DFT-PBEsol predicts that a (110)-oriented slab of EuIn<sub>4</sub> (t ≈ 9 Å, outermost In atoms replaced with Mg) has a net magnetic moment μ of 1.4 μB per atom.

WC gives a (11-20) slab of MgCdHg<sub>2</sub>Te<sub>4</sub> (R3m, No. 160) (film thickness 9.2 Å) an E<sub>vac</sub> − E<sub>CBM</sub> of 3.8 eV.

DFT-r2SCAN gives a (0001) slab of Ti<sub>6</sub>Al<sub>2</sub>O (P-3m1, No. 164) (film thickness 13.9 Å) an average nearest-neighbor distance of 2.254 angstrom, a slab thickness d between the centres of the outermost atoms of 11.87 angstrom and a closest atom–atom distance of 2.074 angstrom.

DFT-PBEsol gives the (100) surface of CdZn2Te3 (Cmc21) (19.7 Å film) an E<sub>vac</sub> − E<sub>CBM</sub> of 3.8 eV.

DFT-r2SCAN predicts that the neutral Cu interstitial (Cu<sub>i</sub>) in Mg<sub>2</sub>CdZn<sub>5</sub>O<sub>8</sub> (R3m, No. 160) (48-atom simulation cell, with respect to the elemental phases) has a defect formation enthalpy ΔH<sub>f</sub> of 2.3 eV.

DFT-r2SCAN predicts that MgLa<sub>2</sub>N<sub>2</sub> (I4/mmm, No. 139) has a density of states N(E) averaged over approximately E<sub>F</sub> ± 0.4 eV of 0.339 states/eV per atom.

AM05 predicts that ZrTi3Ta2Ge4 (Amm2) (remark: doubtful: it includes the strain energy of another functional's geometry) has a mixing energy relative to Ti<sub>2</sub>TaGe<sub>2</sub> and Zr<sub>2</sub>TaGe<sub>2</sub> in the P4/mbm structure of 19.26 meV atom⁻¹.

HSE12 gives a neutral Mg vacancy (V<sub>Mg</sub>) in Mg<sub>2</sub>NiAl<sub>3</sub> (P6<sub>3</sub>/mmc, No. 194) (periodic cell with 36 atoms) a density of states N(E) averaged over approximately E<sub>F</sub> ± 0.4 eV of 0.257 states/eV per atom.

DFT-PBEsol gives GeO<sub>2</sub> (Ibam, No. 72) a harmonic mean of the directional hole effective masses of 3.543 m0.

DFT-HSE06 predicts that a Zn-on-Al substitution (Zn<sub>Al</sub>) (next to 2 N) in Al<sub>3</sub>NP<sub>2</sub> (Imm2, No. 44) (1 in every 27 substituted) (remark: doubtful: it includes the strain energy of another functional's geometry) has a substitutional energy of 1.8 eV.

DFT-r2SCAN predicts that a neutral Ce vacancy (V<sub>Ce</sub>) in CeOsSi<sub>3</sub> (I4mm, No. 107) (periodic cell with 25 atoms) has an average outward displacement of the defect's nearest neighbors of -0.018 angstrom and a max. displacement of host atoms of 0.091 angstrom.

DFT-HSE06 gives Ti substituting for La in NaLa2FeO6 (R-3) (1 in 6) a calculated ε(lowest unoccupied) − ε(highest occupied) of 2.019 eV, a total spin magnetic moment of the cell of 8 μ_B and a maximum local spin moment of 2.755 μ_B.

PET-OMat-S (machine-learned potential) predicts that a neutral Se vacancy (V<sub>Se</sub>) (site 8 of 8) in a sheet of Hf<sub>4</sub>ZrSe<sub>8</sub>Te<sub>2</sub> (30-atom simulation cell, with respect to the elemental phases) (remark: doubtful) has a defect formation enthalpy ΔH<sub>f</sub> of 2.9 eV.

PET-OMat-S (machine-learned potential) predicts that a Ge-on-Ga substitution (Ge<sub>Ga</sub>) (next to 4 Sb) in In<sub>2</sub>Ga<sub>2</sub>PSb<sub>3</sub> (Amm2, No. 38) (1 in every 8 substituted) has a substitutional energy of 0.5 eV.

DFT (LDA) predicts that a Si-on-Al substitution (Si<sub>Al</sub>) in α-YAl<sub>3</sub> (1 in every 18 substituted) (remark: doubtful: it includes the strain energy of another functional's geometry) has a substitutional energy of -0.2 eV.

HSE06+SOC gives KCrS<sub>2</sub> (P-3m1, No. 164) a maximum local spin moment of 3.094 μ_B and a magnitude of the largest atomic orbital magnetic moment of 0.031 μ_B. Experiment gives KCrS2 (R-3m) an ordered moment of 3.04 μB (powder, for Cr, neutron diffraction).

DFT (LDA) predicts that Ta2MoAlN2 (P21/m) has a density of states N(E) averaged over approximately E<sub>F</sub> ± 0.4 eV of 0.381 states/eV per atom.

MS1 gives a Co-on-Ni substitution (Co<sub>Ni</sub>) (site 2 of 5) in NbMoNi<sub>14</sub> (P4/mmm, No. 123) (1 in every 28 substituted) a density of states N(E) averaged over approximately E<sub>F</sub> ± 0.4 eV of 0.687 states/eV per atom, a spin polarisation near the Fermi level of -37.09 %, a total spin magnetic moment of the cell of 10.17 μ_B and a maximum local spin moment of 2.146 μ_B.

DFT-PBEsol predicts that a neutral S vacancy (V<sub>S</sub>) (site 4 of 5) in MgZn<sub>5</sub>S<sub>5</sub>Se (R3m, No. 160) (periodic cell with 36 atoms) (remark: doubtful: it relaxed to a cell whose proportions differ from the given one's by over 8%) has a calculated largest gap near E<sub>F</sub> of 1.492 eV and a calculated ε(lowest unoccupied) − ε(highest occupied) of 1.492 eV.

r²SCAN+D3(BJ) predicts that a (11-20) slab of ZrPdSn (P6<sub>3</sub>/mmc, No. 194) (film thickness 9.3 Å) has a calculated band gap of 0.0 eV.

vdW-DF2 gives a Br-on-S substitution (Br<sub>S</sub>) in Sc<sub>4</sub>NS (C2/m, No. 12) (1 in every 6 substituted) (remark: doubtful: it includes the strain energy of another functional's geometry) a substitutional energy of 2.5 eV.

r²SCAN+SOC gives neutral Ga on the C site (Ga<sub>C</sub>) in Ti<sub>2</sub>GaC (R-3m, No. 166) (28-atom simulation cell, with respect to the elemental phases) (remark: doubtful: it includes the strain energy of another functional's geometry) a defect formation enthalpy ΔH<sub>f</sub> of 4.9 eV.

PET-OMat-S (machine-learned potential) gives Cd<sub>2</sub>HgSe<sub>2</sub>Te (Cm, No. 8) a heat of formation of -0.4 eV/atom.

DFT-PBEsol gives the (110) surface of ZrNb3C2N2 (P4/mmm) (4.5 Å film) (remark: doubtful) a density of states N(E) averaged over approximately E<sub>F</sub> ± 0.2 eV of 0.539 states/eV per atom.